Computed values

Calculations on Be4Co3Al5O16 (Pm) with r²SCAN+U yield an average volume per atom of 8 Å^3/atom.
With r²SCAN+rVV10, we obtain for Y2Mg3P4 (P-6m2) an average volume per atom of 21 Å^3/atom.
Calculations on TiCu3P2 (P4/mmm) with r²SCAN+rVV10 yield an average volume per atom of 13 Å^3/atom.
Calculations on Ta5MoC4 (P4mm) with r2SCAN meta-GGA yield an average volume per atom of 12 Å^3/atom.
With r²SCAN+rVV10, we obtain for HfNiAs2 (Pnma) an average volume per atom of 17 Å^3/atom.
With r²SCAN+rVV10, we obtain for TeO2 (Pnma) an average volume per atom of 14 Å^3/atom. When TeO2 (P41212) is measured, the volume is 14.70 Å³/atom (diffraction).
With r²SCAN+rVV10, we obtain for Ge2TeS6 (P2) an average volume per atom of 26 Å^3/atom.
Calculations on AuO (P2_1/c) (treated as non-magnetic) with r²SCAN+rVV10 yield an average volume per atom of 14 Å^3/atom.
Calculations on MgMn2MoO6 (Pna2_1) with r²SCAN+U yield an average volume per atom of 12 Å^3/atom.
Calculations on Ir2Au3 (P-3m1) with r2SCAN meta-GGA yield an average volume per atom of 16 Å^3/atom.
Calculations on Ge2SiS6 (P42/m) with r²SCAN+rVV10 yield an average volume per atom of 23 Å^3/atom.
Calculations on ordered Na0.5Li1.5SrS2 (P3m1) with r²SCAN+rVV10 yield an average volume per atom of 21 Å^3/atom.
With r2SCAN meta-GGA, we obtain for Ba2NiAs2 (Immm) an average volume per atom of 26 Å^3/atom.
With r²SCAN+rVV10, we obtain for Y2Mn3P4 (R-3m) an average volume per atom of 19 Å^3/atom.
Calculations on Ti8VCr3Sn4 (P-43m) with r2SCAN meta-GGA yield an average volume per atom of 17 Å^3/atom.
Calculations on ThTcCo (Imma) with r2SCAN meta-GGA yield an average volume per atom of 18 Å^3/atom.
Calculations on MnF3 (P212121) with r²SCAN+U yield an average volume per atom of 13 Å^3/atom. Experiment gives MnF3 (C2/c) a volume of 12.55 Å³/atom (diffraction).
Calculations on ScW4B (Pmmn) with r2SCAN meta-GGA yield an average volume per atom of 15 Å^3/atom.
Calculations on La5YGe4 (P1) with r2SCAN meta-GGA yield an average volume per atom of 30 Å^3/atom.
With r²SCAN+rVV10, we obtain for Au2HfS3 (C2/m) an average volume per atom of 23 Å^3/atom.
With r2SCAN meta-GGA, we obtain for Fe3Ni2CuSi12 (P4/mmm) an average volume per atom of 13 Å^3/atom.
Calculations on Fe2CoSi (Cmcm) with DFT (PBEsol) yield an average volume per atom of 11 Å^3/atom.
With r²SCAN+rVV10, we obtain for RuIr2O7 (C222_1) an average volume per atom of 10 Å^3/atom.
Calculations on CuIrO3 (P2/m) with r2SCAN meta-GGA yield an average volume per atom of 11 Å^3/atom.